hexagonal BaSi2 [P6/mmm] was studied in rVV10+SOC, where its average DOS within approximately ±0.2 eV of the Fermi level equals 0.649 states/eV per atom and its ⟨vF⟩ equals 5.254 10⁵ m/s.

Within PET-OMat-S (machine-learned potential), trigonal CrTaNbN3 [P3m1] is found to have an E_f of -0.77 eV/atom.

Within MACE-MPA-0 (machine-learned potential), trigonal InAl5As3Bi3 [P3m1] (remark: without LO-TO splitting) is found to have a highest-frequency Γ mode without LO–TO splitting of 331 cm^-1.

Within r²SCAN, orthorhombic Sc2TaNbO8 [Pnc2] is found to have an E_f of -3.37 eV/atom.

HgN3 [P21/c] (at 1 GPa) was studied in HSE06+D3, where its average volume per atom equals 16.4 Å³/atom.

Within MACE-MPA-0 (machine-learned potential), tetragonal TiCu2Al [P4/mmm] is found to have an average volume per atom of 13.7 Å³/atom. In experiments on TiCu2Al (Fm-3m), the volume is 13.66 Å³/atom (diffraction).

Within GGA-PBEsol, Au2In2Te3S [C2] is found to have a mean first-shell distance at the Au site of 2.387 Å.

Within HSE06, rhombohedral NaSbSe2 [R-3m] is found to have a theoretical band-gap energy of 1.16 eV. Experiment gives NaSbSe2 (Fm-3m) a band gap of 1.3 eV (298 K, approximate).